| compound | space group | case | functional | remark | result | expt. |
|---|---|---|---|---|---|---|
| W$_{2}$Mo$_{2}$S$_{3}$Se$_{5}$ | P3m1, #156 | +1.5% biaxial strain in the (0001) plane | DFT-PBEsol | - | calculated VBM–CBM gap 0.6 eV | - |
| ScGaAl$_{2}$N$_{4}$ | Pm, #6 | +0.75% uniaxial strain along [010] | DFT-PBEsol | without LO-TO splitting | top zone-centre optical mode 737 1/cm | - |
| In4GaAlP6 | Pm | - | DFT-PBE | - | lattice parameter a 7.113 Å; unit-cell edge length b 4.101 Å; cell parameter along the c axis 10.05 Å; density 4.199 g/cc; mean distance to the closest neighbouring atom 2.467 Å; conventional unit cell angle β 90.14 ° | - |
| Pt5NiGe2Si2 | Cm | -3% biaxial strain in the (001) plane, other dimensions held | DFT (LDA) | - | total DOS at the Fermi energy 0.337 states/eV per atom; ⟨σ$_{∥}$⟩ (tension positive) -15.98 GPa | - |
| CoCuAl$_{2}$ | Cmme, #67 | +3% biaxial strain in the (001) plane | PET-OMAD-S (machine-learned potential) | - | average volume per atom 13 A^3/atom | - |
| magnesite (magnesium carbonate) | R$\bar{3}$c, #167 | +2.4% uniaxial strain along [11-20] | DFT-PBE | - | mean lateral strain ε$_{lat}$ -0.607 % | - |
| LiLaZn4Ge4 | P4mm | +3% uniaxial strain along [110], other dimensions held | RPBE | - | D(E) averaged from about 0.2 eV below to about 0.2 eV above E$_{F}$ 0.201 states/eV per atom | - |
| B2 indium monobismuthide | - | - | MACE-MPA-0 (machine-learned potential) | - | relative energy E$_{rel}$ (reference: Immm structure) 39.20 meV per atom | - |
| tetragonal silicon(IV) sulfide | I$\bar{4}$2d, #122 | - | LDA (VWN) | - | calculated VBM–CBM gap 2.7 eV | - |
| Na$_{2}$CoGaO$_{4}$ | P$\bar{3}$m1, #164 | - | GW (G0W0@PBE) | - | calculated VBM–CBM gap 1.9 eV | - |
| AuNbP2 | R-3m | - | PET-MAD-S 1.6 (machine-learned potential) | doubtful: it relaxed to a cell whose proportions differ from the given one's by over 8% | elastic tensor component C$_{11}$ 140.7 GPa; elastic tensor component C$_{12}$ 73.51 GPa; elastic tensor component C$_{13}$ 66.76 GPa; elastic tensor component C$_{33}$ 170.6 GPa; elastic tensor component C$_{44}$ -87.09 GPa | - |
| TaNb3N4 | R-3m | at 2.5 GPa | DFT-PBEsol | - | calculated VBM–CBM gap 0.0 eV | - |
| W3MoGeSi7 | Pmm2 | +0.75% shear strain between [001] and [010] | r²SCAN+rVV10 | - | calculated VBM–CBM gap 0.0 eV | - |
| Cd$_{3}$Hg$_{4}$S$_{4}$Se$_{3}$ | R3m, #160 | - | SevenNet-l3i5+D3(BJ) (machine-learned potential) | - | elastic tensor component C$_{44}$ 10.30 GPa | - |
| NbTiSi$_{4}$ | C2/m, #12 | +1.5% biaxial strain in the (001) plane, other dimensions held | DFT-PBEsol | - | D(E) averaged from about 0.4 eV below to about 0.4 eV above E$_{F}$ 0.418 states/eV per atom; ΔE vs. the undeformed cell 6.689 meV per atom; ⟨σ$_{∥}$⟩ (tension positive) 4.489 GPa | - |
| Sn$_{2}$Ge$_{2}$SSe$_{3}$ | Pm, #6 | +2.25% shear strain between [001] and [100] | r²SCAN+rVV10 | - | calculated VBM–CBM gap 1.0 eV | - |
| PbSi3C2Ge2 | Cmm2 | -3% uniaxial strain along [001] | GFN1-xTB (tight binding) | - | average volume per atom 17 A^3/atom | - |
| rhombohedral barium titanium oxide | R3m, #160 | +3% uniaxial strain along [0001] | GW (G0W0@PBE) | - | calculated VBM–CBM gap 4.1 eV | unstrained BaTiO3 (perovskite, P4mm): band gap 3.3 eV (approximate) |
| ferroelectric lithium metatantalate | - | - | DFT-PBEsol | - | VRH shear modulus G 88.72 GPa; aggregate Young's modulus Y (VRH) 216.3 GPa; elastic tensor component C$_{11}$ 230.5 GPa; elastic tensor component C$_{12}$ 51.00 GPa; elastic tensor component C$_{13}$ 82.46 GPa; elastic tensor component C$_{33}$ 271.4 GPa | shear modulus 92.02 GPa (trigonal, 298 K, Hill average of measured adiabatic single-crystal elastic constants), Young's modulus 200 GPa (approximate value), C11 233 GPa (single crystal, 298 K, constant field), C12 46.5 GPa (at constant electric field, at about 296 K, from ultrasonic velocities, on a single crystal), C13 81.2 GPa (trigonal, single crystal), C33 279.8 GPa (trigonal, single crystal) |
| KSrNbPO$_{6}$ | F$\bar{4}$3m, #216 | - | MACE-MPA-0 (machine-learned potential) | - | formation energy per atom -2.3 eV/atom | - |
| CuAsO | Pnma, #62 | - | DFT-r2SCAN | - | D(E) averaged from about 0.4 eV below to about 0.4 eV above E$_{F}$ 0.095 states/eV per atom | - |
| hafnium titanate (HfTiO$_{4}$) | P$\bar{4}$m2, #115 | at 5 GPa | DFT-PBEsol | - | average volume per atom 10 A^3/atom | - |
| Ga4Se3S | P3m1 | -1.5% biaxial strain in the (0001) plane | PET-OMAD-S+D3(BJ) (machine-learned potential) | - | ΔE vs. the undeformed cell 4.100 meV per atom; ⟨σ$_{∥}$⟩ (tension positive) -2.044 GPa | - |
| Sc$_{6}$InN$_{7}$ | R$\bar{3}$m, #166 | - | PET-OMAD-S+D3(BJ) (machine-learned potential) | - | average volume per atom 11 A^3/atom | - |